DFT results

Within r²SCAN+SOC, Ta3Ru4Cu [No. 47] (uniaxial strain ε = +4.5% along [001]) is found to have a volume of 15.3 Å3/atom.

La2MgO2 [No. 139] was studied in HSE06, where its volume equals 23.8 Å3/atom.

Experiment gives unstrained TiSi2 (Fddd) a volume of 14.14 Å³/atom (diffraction). Within HSE06, C49-TiSi2 (+2% (100) biaxial strain) is found to have a volume of 14.4 Å3/atom.

Within r²SCAN, Sr2Au3Si [No. 25] is found to have a volume of 24.8 Å3/atom.